First-principles data

1. BN (boron nitride) (P$\bar{6}$m2), 2D sheet, 3 layers: PBE0@PBE theoretical smallest valence-to-conduction band gap at the same k-point 6.667 eV [experiment: BN (hexagonal (layered), P63/mmc): smallest direct gap 6.42 eV (film, 300 K, photocurrent excitation spectroscopy)]
2. Y2Sc2Si3 (P-6m2): PET-OMat-S (machine-learned potential) compression modulus 61 GPa
3. MgCdSSe(11$\bar{2}$0) (P3m1), 8.3 Å film: HSE06@PBE ionization potential 6.91 eV
4. δ-WN (P-6m2), (11-20) surface, 5.7 Å film: DFT (PBEsol) electronic density of states near the Fermi level (within about 0.2 eV) 0.340 states/eV per atom